Compound; Symmetry; Method; Volume [Å³ per atom]; observed
Sc2TcH2; #139; DFT (r2SCAN); 12.4; -
scheelite-type samarium vanadate; -; DFT-PBEsol; 12.2; SmVO4 (I41/amd): volume = 13.89 Å³/atom (diffraction)
Cs2MgSe2; #72; DFT (r2SCAN); 37.6; -
Y2ZnN2S; #166; DFT-PBEsol; 17.7; -
LaMg2Si2H; #123; DFT (r2SCAN); 18.0; -
NaZnP; #129; DFT (r2SCAN); 18.6; -
calcium nickel nitride; #123; DFT-PBEsol; 14.5; CaNiN (P42/mmc): volume = 14.98 Å³/atom (diffraction)
perovskite-type LuRh3B; -; r2SCAN+rVV10; 14.1; volume = 14.16 Å³/atom (diffraction)
BaTeS2; #113; DFT (r2SCAN); 27.6; -
Li7Hg; Pm-3; DFT-PBEsol; 18.3; -
Li2PdH2; #139; vdW-DF-cx; 9.8; -
Pd3In; #51; DFT (LDA); 15.2; -
YAsTe; #129; r2SCAN+rVV10; 24.9; -
(HF)3(NF3); #146; rev-vdW-DF2; 12.3; -
K2H; P-3m1; r2SCAN+rVV10; 36.5; -
Ho2ZnTiO6; Pmc21; DFT (r2SCAN); 12.6; -
La4O5Te; #119; hybrid DFT (HSE06); 20.4; -
Li2ZrTe3; #12; DFT (r2SCAN); 26.3; -
Mo2P3; P63/mmc; DFT (r2SCAN); 15.6; -
Si3H2Se; C2/m; r2SCAN+rVV10; 19.9; -
LiCu3S8; #81; DFT (r2SCAN); 20.0; -
LaNiSi; I41md; r2SCAN+rVV10; 20.2; -
RaBa3N; #63; DFT-PBEsol; 49.1; -
TaNi3; Pmmn; DFT (r2SCAN); 12.0; volume = 12.22 Å³/atom (diffraction)
TiPdAu2; Pmmn; DFT (r2SCAN); 16.1; -
barium magnesium carbonate; #167; DFT (r2SCAN); 12.2; BaMg(CO3)2 (R32): volume = 12.21 Å³/atom (diffraction)
Li2PdH4; I4/mmm; r2SCAN+rVV10; 9.2; -
LiZn4N3; #156; DFT (r2SCAN); 10.9; -
Tl5BiO4; #12; optB86b-vdW; 21.2; -
BaMg2(AsO4)2; R-3; DFT (r2SCAN); 13.0; -
Sr4Cu3In2P5; #187; hybrid DFT (HSE06); 22.8; -
YBe2Al2; #129; DFT (r2SCAN); 15.9; -